First-principles data

r2SCAN+rVV10 run on InSn2S4 [#65] finished: G = 28 GPa, Young's modulus of elasticity = 73 GPa
DFT-r2SCAN run on La3Tl [#221] finished: G = 21 GPa, Young's modulus of elasticity = 53 GPa
r2SCAN+rVV10 run on Mg2CdTe3 [#9] finished: G = 13 GPa, Young's modulus of elasticity = 36 GPa
r2SCAN+rVV10 run on TaSbO5 [#15] finished: G = 116 GPa, Young's modulus of elasticity = 298 GPa
DFT-r2SCAN run on Sc3AsTe3 [#11] finished: G = 31 GPa, Young's modulus of elasticity = 76 GPa
r2SCAN+rVV10 run on SrMgIn2 [#62] finished: G = 27 GPa, Young's modulus of elasticity = 67 GPa
DFT-r2SCAN run on CsAlS2 [C2/c] finished: G = 17 GPa, Young's modulus of elasticity = 42 GPa
DFT-r2SCAN run on MoPd8 [#139] finished: G = 69 GPa, Young's modulus of elasticity = 187 GPa
DFT-r2SCAN run on monoclinic ZrO2 [P21/c] finished: G = 91.6 GPa, Young's modulus of elasticity = 237 GPa; vs experiment: shear modulus = 97 GPa (monoclinic, polycrystal, extrapolated to zero porosity), Young's modulus = 240 GPa (monoclinic, ceramic)
DFT-r2SCAN run on Sc7Ir2S2 [#44] finished: G = 44 GPa, Young's modulus of elasticity = 115 GPa
DFT-r2SCAN run on ordered In0.75Al0.25Bi [#215] finished: G = 19 GPa, Young's modulus of elasticity = 48 GPa
DFT-r2SCAN run on CaYMg [#129] finished: G = 20 GPa, Young's modulus of elasticity = 49 GPa
DFT-r2SCAN run on Ca3SnTe4 [P4/mmm] finished: G = 26 GPa, Young's modulus of elasticity = 64 GPa
DFT-PBEsol run on Ti3Al [P63/mmc] finished: G = 63 GPa, Young's modulus of elasticity = 161 GPa; vs experiment: shear modulus = 59 GPa, Young's modulus = 145 GPa (α2)
DFT-r2SCAN run on Cd3Te2S [Imm2] finished: G = 15 GPa, Young's modulus of elasticity = 41 GPa
DFT-r2SCAN run on ZrCu7Al5 [Imm2] finished: G = 86 GPa, Young's modulus of elasticity = 214 GPa